We ran vdW-DF-cx on NaNbSe4Ta [P3m1] and found that its magnetic moment is 0.00 μB per atom.
When antiperovskite Ca3NSb is calculated with PBE, the density is 3.69 g/cm³, the energy above competing phases is -208 meV/atom and the cohesive energy is 3.84 eV/atom.
Measurements on KHSO4 (Pbca) find a volume of 13.96 Å³/atom (294 K, diffraction). We ran r2SCAN+rVV10 on potassium hydrogen sulfate (KHSO4) [P212121] and found that its volume is 13.1 Å³ per atom.
We ran r²SCAN on RuTa2Tc [Fm-3m] and found that its formation energy is -0.48 eV per atom.
When S12Sb4Si3 [P-43m] is calculated with r²SCAN, the density is 1.81 g/cm³ and the cohesive energy is 3.47 eV/atom.
When FeGeSc [P-62m] is calculated with r²SCAN, the shear modulus is 73 GPa and the Young's modulus is 181 GPa.
In the lab, I5Sn2Tl (I4/mcm) shows a band gap of 2.14 eV. When I5Sn2Tl [I4/mcm] is calculated with HSE06+D3, the theoretical band gap is 1.88 eV.
We ran r2SCAN+rVV10 on AgBiP2Se6 [P-31c] and found that its density is 5.45 g/cm³, its energy above competing phases is -14 meV/atom and its cohesive energy is 3.14 eV/atom.